{"formula": "I2Sn", "sg": "P-3m1", "xc": "HSE06+D3", "calculated smallest valence-to-conduction band separation at the same k-point [eV]": 2.18, "ρ [g/cm3]": 5.33, "formation energy with respect to competing phases [meV per atom]": -193, "observed": "I2Sn (layered 2H-PbI2 type (1T) monolayer, P-3m1): band gap = 2.94 eV (monolayer, film, scanning tunnelling spectroscopy); I2Sn (monoclinic, C2/m): density = 5285 kg/m³ (298 K)"}
{"formula": "Au2Th", "sg": "P6/mmm", "case": "(11-22) surface plane", "xc": "r²SCAN", "surface energy γ [J/m2]": 1.17}
{"formula": "FHfN", "sg": "P2_1/m", "case": "(001) surface plane", "xc": "r²SCAN", "surface energy γ [J/m2]": 0.58}
{"formula": "orthorhombic MnFeP", "sg": "Pnma", "xc": "GGA-PBE", "highest magnetic moment on any atom [μ_B]": 2.44, "saturation magnetization [T]": 0.83, "magnitude of the spin polarisation P at the Fermi energy [%]": 2, "energy advantage of parallel spin alignment over the best alternative arrangement [meV per magnetic atom]": 16, "observed": "ordered moment = 2.6 μB (for Mn)"}
{"formula": "Cs2O3Sn", "sg": "Cmcm", "case": "(100) surface plane", "xc": "r²SCAN", "surface energy γ [J/m2]": 0.33}
{"formula": "NV⁻ in strained 3C-SiC (back-site Sn, ε = (+2, −2, 0)%)", "xc": "PBE (216 sites)", "D_ZFS [MHz]": 960.3, "zero-field splitting parameter E [MHz]": 28.5}
{"formula": "Ca2Ge4Mg4Nd", "sg": "Imm2", "case": "(013) surface plane", "xc": "r²SCAN", "surface energy γ [J/m2]": 0.90}
{"formula": "Er2ScNi2", "sg": "P4/mbm", "xc": "r²SCAN", "heat of formation [eV atom⁻¹]": -0.35}
{"formula": "Cu3GeLi2", "sg": "R-3m", "case": "(0001) surface plane, another cut", "xc": "r²SCAN", "work function Φ [eV]": 3.76}
{"formula": "Cs2Pt7", "sg": "P6/m", "xc": "r²SCAN", "heat of formation [eV atom⁻¹]": -0.07}
{"formula": "O3Rb2Zn2", "sg": "P2_1/c", "xc": "HSE", "calculated bandgap [eV]": 3.10}
{"formula": "LuOCl", "sg": "R-3m", "xc": "optB86b-vdW", "ρ [g/cm3]": 6.85, "formation energy with respect to competing phases [meV per atom]": -101}
{"formula": "Ra2BaTiO5", "sg": "C2/m", "xc": "r²SCAN", "heat of formation [eV atom⁻¹]": -3.05}
{"formula": "Ca2GdO6Ta double perovskite", "xc": "r²SCAN", "remark": "the magnetic order is undecided", "net magnetic moment μ [μB/atom]": 0.70}
{"formula": "As2Cs2O8Th", "sg": "I4_1/amd", "case": "Ge substitutional on As (Ge_{As})", "xc": "r²SCAN", "room-temperature linewidth of the acceptor emission band [eV]": 0.74}
{"formula": "Y3Ga5O12", "sg": "Ia-3d", "xc": "r²SCAN", "ionisation energy of a hydrogen-like donor [meV]": 38.55, "donor Bohr radius [Å]": 14.8, "total (electronic + ionic) dielectric constant ε_0 for screening of a point charge": 12.5}